Computed values

When Ca<sub>3</sub>Pd<sub>2</sub> [Immm, No. 71] is calculated with PET-OMAD-S (machine-learned potential), the minimum optical phonon frequency ω<sub>min</sub> at the Γ point (imaginary modes negative) is 64.64 cm⁻¹. When unstrained SiC (6H, P63mc) is measured, the electronic permittivity is 6.7 (300 K) and the refractive index is 2.7. When 6H-SiC [P6<sub>3</sub>mc, No. 186] (+0.5% biaxial strain in the (10-10) plane) is calculated with r²SCAN, the minimum optical phonon frequency ω<sub>min</sub> at the Γ point (imaginary modes negative) is 146.3 cm⁻¹, the mean electronic dielectric constant ε<sub>∞</sub> is 6.631 and the directionally averaged long-wavelength refractive index is 2.575. When NiPt<sub>5</sub>Fe<sub>2</sub> [I4/mmm, No. 139] is calculated with r²SCAN, the minimum optical phonon frequency ω<sub>min</sub> at the Γ point (imaginary modes negative) is 58.79 cm⁻¹. When BaSbO<sub>3</sub> [R-3, No. 148] (-2.25% biaxial strain in the (11-20) plane) is calculated with SevenNet-0 (machine-learned potential), the minimum optical phonon frequency ω<sub>min</sub> at the Γ point (imaginary modes negative) is 53.77 cm⁻¹. We ran PET-OMat-S (machine-learned potential) on In<sub>3</sub>Ga<sub>2</sub>AlP<sub>6</sub> [P-4m2, No. 115] and found that its minimum optical phonon frequency ω<sub>min</sub> at the Γ point (imaginary modes negative) is 52.05 cm⁻¹, its orientation-averaged phonon thermal conductivity at 300 K is 33.25 W/mK, its κ<sub>L</sub> (⊥ c, 300 K) is 38.53 W/mK, its c-axis lattice thermal conductivity at 300 K is 22.69 W/mK and its average κ<sub>L</sub> at 300 K (isotopically pure) is 33.74 W/mK. We ran r²SCAN on HgSn4SeTe4 [I4mm] (remark: doubtful: the cells may differ in a second way, such as a distortion that only some of them made, so their differences needn't come from the stated change) and found that its minimum optical phonon frequency ω<sub>min</sub> at the Γ point (imaginary modes negative) is -58.89 cm⁻¹. We ran r2SCAN+D3(BJ) on CdAl2O4 [Pnma] and found that its minimum optical phonon frequency ω<sub>min</sub> at the Γ point (imaginary modes negative) is 80.58 cm⁻¹, its mean electronic dielectric constant ε<sub>∞</sub> is 3.702 and its directionally averaged long-wavelength refractive index is 1.924. When ZnGePAs [R3m, No. 160] (at 1 GPa) is calculated with PET-OMat-S (machine-learned potential), the minimum optical phonon frequency ω<sub>min</sub> at the Γ point (imaginary modes negative) is 62.50 cm⁻¹. When Mo<sub>4</sub>S<sub>3</sub>SeTe<sub>4</sub> [P3m1, No. 156] (-0.8% biaxial strain in the (0001) plane) is calculated with rVV10, the minimum optical phonon frequency ω<sub>min</sub> at the Γ point (imaginary modes negative) is 15.18 cm⁻¹. In the lab, unstrained Li2O (Fm-3m) shows an electronic permittivity of 2.68 (infrared reflectivity) and a refractive index of 1.64 (at 590 nm). We ran BLYP on α-Li<sub>2</sub>O (+1.5% uniaxial strain along [001]) and found that its minimum optical phonon frequency ω<sub>min</sub> at the Γ point (imaginary modes negative) is 403.0 cm⁻¹, its mean electronic dielectric constant ε<sub>∞</sub> is 2.770, its directionally averaged long-wavelength refractive index is 1.664 and its signed birefringence (n<sub>ε</sub> − n<sub>ω</sub>) is -0.001. We ran HSE on Pb<sub>4</sub>SeS<sub>2</sub>Te [Pmmm, No. 47] and found that its minimum optical phonon frequency ω<sub>min</sub> at the Γ point (imaginary modes negative) is -77.61 cm⁻¹. We ran PET-OMAD-S (machine-learned potential) on NbPt<sub>2</sub> [Immm, No. 71] (+3% shear strain between [100] and [001]) and found that its minimum optical phonon frequency ω<sub>min</sub> at the Γ point (imaginary modes negative) is 102.0 cm⁻¹. When Cs<sub>5</sub>AgCl<sub>4</sub> [I4/mmm, No. 139] (+1.6% uniaxial strain along [001]) is calculated with PET-MAD-S 1.6 (machine-learned potential), the minimum optical phonon frequency ω<sub>min</sub> at the Γ point (imaginary modes negative) is 17.58 cm⁻¹. We ran r²SCAN on VGeP [I4mm] and found that its minimum optical phonon frequency ω<sub>min</sub> at the Γ point (imaginary modes negative) is 177.4 cm⁻¹. When CuBi2VO6 [C2/m] (on the lattice of CuBi2MnO6) is calculated with PET-OMat-S (machine-learned potential), the minimum optical phonon frequency ω<sub>min</sub> at the Γ point (imaginary modes negative) is -46.39 cm⁻¹. When ScInAlN<sub>3</sub> [P3m1, No. 156] is calculated with r²SCAN, the minimum optical phonon frequency ω<sub>min</sub> at the Γ point (imaginary modes negative) is 136.1 cm⁻¹, the orientation-averaged phonon thermal conductivity at 300 K is 8.892 W/mK, the κ<sub>L</sub> (⊥ c, 300 K) is 9.286 W/mK, the c-axis lattice thermal conductivity at 300 K is 8.104 W/mK and the average κ<sub>L</sub> at 300 K (isotopically pure) is 8.897 W/mK. When ReVS3Se [P3m1] is calculated with HSE06+D3(BJ) (remark: doubtful: a missing or small moment may come from starting with too little spin, or none), the minimum optical phonon frequency ω<sub>min</sub> at the Γ point (imaginary modes negative) is 51.62 cm⁻¹. When Sr2TaNbO7 [Cm] (-4.5% biaxial strain in the (001) plane) is calculated with r²SCAN, the minimum optical phonon frequency ω<sub>min</sub> at the Γ point (imaginary modes negative) is 50.38 cm⁻¹, the mean electronic dielectric constant ε<sub>∞</sub> is 3.215 and the directionally averaged long-wavelength refractive index is 1.793. When BaScSiF [P4/nmm, No. 129] (+1.5% biaxial strain in the (100) plane) is calculated with GGA-PBEsol, the minimum optical phonon frequency ω<sub>min</sub> at the Γ point (imaginary modes negative) is 58.24 cm⁻¹. When In2GaAsBi2 [I-4m2] is calculated with GGA-PBEsol, the minimum optical phonon frequency ω<sub>min</sub> at the Γ point (imaginary modes negative) is 26.21 cm⁻¹. We ran GGA-PBEsol on In<sub>7</sub>P<sub>5</sub>As<sub>2</sub> [R3m, No. 160] and found that its minimum optical phonon frequency ω<sub>min</sub> at the Γ point (imaginary modes negative) is 27.57 cm⁻¹. When CaNiF<sub>6</sub> [R-3, No. 148] (+1.5% uniaxial strain along [1-100]) is calculated with r²SCAN, the minimum optical phonon frequency ω<sub>min</sub> at the Γ point (imaginary modes negative) is 116.4 cm⁻¹, the mean electronic dielectric constant ε<sub>∞</sub> is 2.690 and the directionally averaged long-wavelength refractive index is 1.640. When NbSi<sub>4</sub>GeC<sub>4</sub> [Cm, No. 8] is calculated with PET-OMat-S (machine-learned potential), the minimum optical phonon frequency ω<sub>min</sub> at the Γ point (imaginary modes negative) is 100.7 cm⁻¹. We ran PET-OMAD-S (machine-learned potential) on beta-SrCN2 [R-3m] and found that its minimum optical phonon frequency ω<sub>min</sub> at the Γ point (imaginary modes negative) is 204.3 cm⁻¹. When MnCuP<sub>4</sub> [P2/m, No. 10] is calculated with GGA-PBEsol, the minimum optical phonon frequency ω<sub>min</sub> at the Γ point (imaginary modes negative) is 165.2 cm⁻¹. We ran rVV10 on NbMnTe4 [P2/m] (on the lattice of IrMnTe4) and found that its minimum optical phonon frequency ω<sub>min</sub> at the Γ point (imaginary modes negative) is 59.41 cm⁻¹. When Ti3FeAl4 [P4/mmm] is calculated with GGA-PBEsol, the minimum optical phonon frequency ω<sub>min</sub> at the Γ point (imaginary modes negative) is 109.8 cm⁻¹. When SiSe<sub>2</sub> [Ibam, No. 72] is calculated with HISS, the minimum optical phonon frequency ω<sub>min</sub> at the Γ point (imaginary modes negative) is -31.96 cm⁻¹. When Co2IrAl3 [P4/mmm] is calculated with GGA-PBEsol, the minimum optical phonon frequency ω<sub>min</sub> at the Γ point (imaginary modes negative) is 126.6 cm⁻¹. We ran GGA-PBEsol on SnGe3C2 [P3m1] (at 7.5 GPa) and found that its minimum optical phonon frequency ω<sub>min</sub> at the Γ point (imaginary modes negative) is 58.48 cm⁻¹. When Ga6P2AsSb3 [P3m1] (+2.4% uniaxial strain along [0001]) is calculated with GAM, the minimum optical phonon frequency ω<sub>min</sub> at the Γ point (imaginary modes negative) is 31.10 cm⁻¹. We ran GGA-PBEsol on MgB<sub>2</sub>C<sub>2</sub> [Pnnm, No. 58] (+3.6% shear strain between [010] and [001]) and found that its minimum optical phonon frequency ω<sub>min</sub> at the Γ point (imaginary modes negative) is 144.8 cm⁻¹, its mean electronic dielectric constant ε<sub>∞</sub> is 8.786 and its directionally averaged long-wavelength refractive index is 2.964.